Calculated properties

ZnHgBe2S4 (space group Cm, no. 8), on the lattice of Be2HgZnSe4
functional: DFT (r2SCAN)
remark: without LO-TO splitting
top optical phonon: 489 cm⁻¹

TaB4 (space group P63/mmc)
functional: hybrid DFT (HSE06)
remark: without LO-TO splitting
top optical phonon: 954 cm⁻¹

PbInSb2 (space group R-3m, no. 166)
functional: DFT (PBEsol)
remark: without LO-TO splitting
top optical phonon: 107 cm⁻¹

Sn2Pb3Se4Te (space group R3m, no. 160), +4.5% shear strain between [0001] and [1-100]
functional: PET-MAD-S 1.6 (machine-learned potential)
remark: without LO-TO splitting
top optical phonon: 167 cm⁻¹

Y6As2PSb3 (space group C2/m, no. 12)
functional: DFT (PBEsol)
remark: without LO-TO splitting
top optical phonon: 257 cm⁻¹

Be3Cd3S2Se4 (space group P3m1, no. 156)
functional: DFT (r2SCAN)
remark: without LO-TO splitting
top optical phonon: 600 cm⁻¹

Ba2OTe (space group P4/nmm, no. 129), +3% shear strain between [001] and [100]
functional: DFT (PBEsol)
remark: without LO-TO splitting
top optical phonon: 378 cm⁻¹

InTiHf3 (space group Imm2, no. 44), +3% uniaxial strain along [100]
functional: MACE-MPA-0 (machine-learned potential)
remark: without LO-TO splitting
top optical phonon: 167 cm⁻¹

TaMoW2 (space group P2/m)
functional: DFT (PBEsol)
remark: without LO-TO splitting
top optical phonon: 240 cm⁻¹

Ba2Cu3S5 (space group Cmmm), +1% biaxial strain in the (001) plane
functional: DFT (r2SCAN)
remark: without LO-TO splitting
top optical phonon: 346 cm⁻¹

delafossite AgInO2 (space group R-3m)
functional: HSEsol
remark: without LO-TO splitting
top optical phonon: 638 cm⁻¹
measured: highest zone-centre phonon 614 cm⁻¹ (3-layer polytype, powder, Raman)

InY3N (space group Pm-3m, no. 221), on the lattice of Sc3InN
functional: MACE-MPA-0 (machine-learned potential)
remark: without LO-TO splitting
top optical phonon: 497 cm⁻¹

AlBN2 (space group Pm, no. 6), +1% uniaxial strain along [100]
functional: rVV10
remark: without LO-TO splitting
top optical phonon: 1394 cm⁻¹

Be3N2 (space group P63/mmc), +2.4% biaxial strain in the (0001) plane, other dimensions held
functional: hybrid DFT (HSE06)
remark: without LO-TO splitting
top optical phonon: 1128 cm⁻¹

AlZnPdRh (space group P4mm, no. 99), at 12 GPa
functional: HISS
remark: without LO-TO splitting
top optical phonon: 373 cm⁻¹

WO3 (space group P-421m)
functional: DFT (r2SCAN)
remark: without LO-TO splitting
top optical phonon: 1059 cm⁻¹

tungsten dinitride (space group Fd-3m, no. 227)
functional: DFT (PBEsol)
remark: without LO-TO splitting
top optical phonon: 1234 cm⁻¹

IrSnTe4 (space group C2/m), +4.5% uniaxial strain along [001], other dimensions held
functional: PET-OMAD-S (machine-learned potential)
remark: without LO-TO splitting
top optical phonon: 159 cm⁻¹

RaLi4Sb2 (space group R-3m, no. 166), -0.5% biaxial strain in the (0001) plane
functional: hybrid DFT (HSE06)
remark: without LO-TO splitting
top optical phonon: 368 cm⁻¹

NbSbP2O10 (space group P4mm)
functional: DFT (PBEsol)
remark: without LO-TO splitting
top optical phonon: 1148 cm⁻¹

Ag3SbO4 (space group P-43n), -1% uniaxial strain along [110]
functional: hybrid DFT (HSE06)
remark: without LO-TO splitting
top optical phonon: 715 cm⁻¹

MgRbP3O6 (space group R3, no. 146)
functional: r2SCAN+D3(BJ)-ATM
remark: without LO-TO splitting
top optical phonon: 1090 cm⁻¹

beta-magnesium pyrophosphate
functional: hybrid DFT (HSE06)
remark: without LO-TO splitting
top optical phonon: 1158 cm⁻¹

ZnMoO4 (space group P21/c)
functional: DFT (r2SCAN)
remark: without LO-TO splitting
top optical phonon: 1008 cm⁻¹
measured: ZnMoO4 (P2/c): highest zone-centre phonon 878 cm⁻¹ (powder, FT-Raman)

Zr4V3CrGe4 (space group C2/m), at 10 GPa
functional: DFT (r2SCAN)
remark: without LO-TO splitting
top optical phonon: 337 cm⁻¹

Na2CaSiSTe3 (space group Cm, no. 8)
functional: DFT (r2SCAN)
remark: without LO-TO splitting
top optical phonon: 498 cm⁻¹

Ga5PAs4 (space group I-4m2, no. 119), -1.6% biaxial strain in the (001) plane
functional: DFT (PBEsol)
remark: without LO-TO splitting
top optical phonon: 359 cm⁻¹

NaK3N4Br2 (space group Cm, no. 8)
functional: DFT (PBEsol)
remark: without LO-TO splitting
top optical phonon: 1892 cm⁻¹

SnCaAu2Se2Te2 (space group C2, no. 5)
functional: DFT (PBEsol)
remark: without LO-TO splitting
top optical phonon: 222 cm⁻¹

Nb3TaN4 (space group Cmm2, no. 35)
functional: SevenNet-l3i5 (machine-learned potential)
remark: without LO-TO splitting
top optical phonon: 581 cm⁻¹

indium monoselenide (space group R-3m, no. 166)
functional: HSE06+D3
remark: without LO-TO splitting
top optical phonon: 230 cm⁻¹
measured: InSe (gamma (layered), R3m): highest zone-centre phonon 227 cm⁻¹ (Raman)

SrAgO2 (space group P4/mmm)
functional: DFT (PBEsol)
remark: without LO-TO splitting
top optical phonon: 565 cm⁻¹